Q: What does GGA-PBEsol give for Ru4GeSn (P-6) (remark: doubtful: it includes the strain energy of another functional's geometry)?
A: The formation energy from the elements is 0.3 eV per atom.

Task: estimate the HSE result for pyrite TiO2.
Answer: computed minimum direct energy gap 3.184 eV
Measurements on TiO2 (anatase, I41/amd) find a smallest direct gap of 3.98 eV (experiment quoted from earlier work).

Task: estimate the GGA-PBE result for CrMnCuGa (P4mm) (at 12 GPa).
Answer: unit-cell parameter a 3.069 Å, length of lattice vector c 5.260 Å, ρ 8.051 g/cm3 and avg. NN distance r_NN 2.522 Å

Q: What does PET-OMat-S (machine-learned potential) give for B2 MgY (Pm-3m) (remark: without LO-TO splitting)?
A: The top zone-centre optical mode is 220 1/cm.

Q: What does LDA give for ZrWSi (Ima2)?
A: The formation energy from the elements is -0.5 eV per atom.

Q: What does GGA-PBE give for Ba2CdOsO6 (Fm-3m)?
A: The computed energy band gap is 0.0 eV.

Q: What does GFN1-xTB (tight binding) give for SnGeSi4N8 (Pm) (+1.6% biaxial strain in the (001) plane)?
A: The directionally averaged hole effective mass (harmonic mean) is 2.322 m0, the strain-induced change in total energy is 5.255 meV per atom and the mean in-plane stress (negative in compression) is 4.438 GPa.

Q: What does GGA-PBE give for GeSi4 (R-3m)?
A: The formation energy from the elements is 0.0 eV per atom.

Task: estimate the LDA result for Zn2AsBr (P3m1).
Answer: computed energy band gap 0.0 eV

Task: estimate the PBE+D3(BJ) result for HfZrBr4Cl4 (P2) (+1.5% uniaxial strain along [100]).
Answer: unit-cell parameter a 6.433 Å, unit cell dimension b 7.602 Å, length of lattice vector c 6.477 Å, ρ 4.010 g/cm3, avg. NN distance r_NN 2.468 Å and minimum first-shell coordination distance d_min of Cl 2.315 Å

Task: estimate the MACE-MPA-0 (machine-learned potential) result for Ti4Cu5Ni (P4/mmm).
Answer: mean atomic volume 14 A^3/atom

Q: What does GGA-PBE give for InGa4Al3N8 (Cm)?
A: The minimum first-shell coordination distance d_min of Al is 1.907 Å and the longest center-to-vertex distance in the Al coordination polyhedron is 1.949 Å.

Task: estimate the LDA result for Sn2NCl (P-4m2).
Answer: mean atomic volume 21 A^3/atom

Task: estimate the GGA-PBEsol result for ZrCo3B2 (P6/mmm) (+1% uniaxial strain along [11-20]).
Answer: length of lattice vector c 2.977 Å, ρ 7.964 g/cm3, avg. NN distance r_NN 2.164 Å, minimum first-shell coordination distance d_min of B 2.038 Å, longest center-to-vertex distance in the B coordination polyhedron 2.043 Å and mean strain normal to the load axis -0.316 %
Experiment gives unstrained ZrCo3B2 (P6/mmm) a = 4.863, c = 3.043 Å (diffraction).

Task: estimate the GGA-PBE result for AlSn (C2/m).
Answer: unit-cell parameter a 5.967 Å, unit cell dimension b 5.690 Å, length of lattice vector c 5.971 Å, ρ 5.188 g/cm3, avg. NN distance r_NN 2.821 Å and conventional-cell β 113.1 deg

Q: What does r²SCAN give for Te2Ta2O9 (Fdd2) (remark: doubtful: it includes the strain energy of another functional's geometry)?
A: The formation energy from the elements is -2.1 eV per atom.